DFT results

## tetragonal CaPtCuSi₂ (I-4m2)
DFT-r2SCAN results
mean atomic volume: 17 Å3/atom

## orthorhombic NbRuRhPt (Pmmm)
DFT-HSE06 results
mean atomic volume: 15 Å3/atom

## Mg2CdSe2Te (Cmc21), -1% uniaxial strain along [100]
DFT-r2SCAN results
mean atomic volume: 29 Å3/atom

## tetragonal Ba₂ScAgO₄ (P4/mmm)
DFT-r2SCAN results
mean atomic volume: 18 Å3/atom

## orthorhombic V₅Al (Cmmm)
r2SCAN+D3(BJ)-ATM results
mean atomic volume: 13 Å3/atom

## tetragonal ordered Zr₀.₅Ti₀.₅AgCuIn (P-4m2)
r2SCAN+SOC results
mean atomic volume: 17 Å3/atom

## trigonal NbPtS₂Se₂ (P-3m1)
optB88-vdW results
mean atomic volume: 22 Å3/atom

## tetragonal Hg₃SeTe₂ (P-4m2)
PET-MAD-S 1.6 (machine-learned potential) results
mean atomic volume: 34 Å3/atom

## tetragonal ordered Cs₀.₅Rb₀.₅AgSe (P4mm)
OFR2 results
mean atomic volume: 28 Å3/atom

## orthorhombic SnCl₃Br (Pmn2₁), external pressure of 3 GPa
DFT (LDA) results
mean atomic volume: 25 Å3/atom

## trigonal FrRbAg₂Te₂ (P-3m1)
DFT-PBEsol results
mean atomic volume: 35 Å3/atom

## tetragonal MoWAl (I4mm)
DFT-r2SCAN results
mean atomic volume: 15 Å3/atom

## trigonal TaWV₂S₈ (P3m1)
DFT (LDA) results
remark: doubtful
mean atomic volume: 17 Å3/atom

## monoclinic Hf₂N₂O (C2/m)
BEEF-vdW results
mean atomic volume: 14 Å3/atom

## trigonal In₂Ga₂NSb₃ (P3m1)
DFT-PBEsol results
mean atomic volume: 27 Å3/atom

## rhombohedral CdGaF₆ (R-3)
DFT-r2SCAN results
remark: doubtful
mean atomic volume: 13 Å3/atom

## rocksalt indium arsenide (Fm-3m), uniaxial strain ε = -1.5% along [110]
r2SCAN+D3(BJ) results
mean atomic volume: 22 Å3/atom
observed: unstrained InAs (F-43m): volume = 27.79 Å³/atom (diffraction)

## rhombohedral InCu₂Sb (R-3m)
r2SCAN+rVV10 results
mean atomic volume: 19 Å3/atom

## orthorhombic Cu₂Ag (Cmcm)
DFT-PBEsol results
mean atomic volume: 13 Å3/atom

## tetragonal Y₂AsO₂ (I4/mmm)
MACE-MPA-0 (machine-learned potential) results
mean atomic volume: 18 Å3/atom

## monoclinic TaAu₅ (C2/m), external pressure of 3 GPa
DFT-HSE06 results
mean atomic volume: 17 Å3/atom

## tetragonal LaNi₂Ge₂ (I4/mmm)
PET-OMAD-S (machine-learned potential) results
mean atomic volume: 17 Å3/atom

## SnGe5N8 (F-43m), +0.8% biaxial strain in the (001) plane
DFT-r2SCAN results
mean atomic volume: 11 Å3/atom

## orthorhombic KScTi₂O₆ (Imm2)
SevenNet-0 (machine-learned potential) results
mean atomic volume: 11 Å3/atom

## rhombohedral Zr₃Si₃N₈ (R-3m)
DFT-HSE06 results
mean atomic volume: 11 Å3/atom

## monoclinic K₄HClBr₂ (P2/m), ε_biax = +2.25% in the (001) plane
DFT-PBEsol results
mean atomic volume: 32 Å3/atom

## orthorhombic LaYRu₂Ge₂Si₄ (Amm2)
r2SCAN+SOC results
mean atomic volume: 18 Å3/atom

## orthorhombic ordered SrSe₀.₈Te₀.₂ (Immm)
DFT-r2SCAN results
mean atomic volume: 32 Å3/atom

## hexagonal RbYS₂ (P6₃/mmc), ε_biax = +1.5% in the (10-10) plane
PET-OMat-S (machine-learned potential) results
mean atomic volume: 28 Å3/atom
observed: unstrained RbYS2 (R-3m): volume = 26.95 Å³/atom (302 K, diffraction)

## NiAs-type IrSn (P6₃/mmc)
SCAN results
mean atomic volume: 19 Å3/atom
observed: volume = 19.05 Å³/atom (diffraction)

## WMoS4 (P-6m2), +1.5% biaxial strain in the (0001) plane
vdW-DF-cx results
mean atomic volume: 18 Å3/atom

## tetragonal SrCaSb (I4/mmm), external pressure of 6 GPa
BEEF-vdW results
mean atomic volume: 31 Å3/atom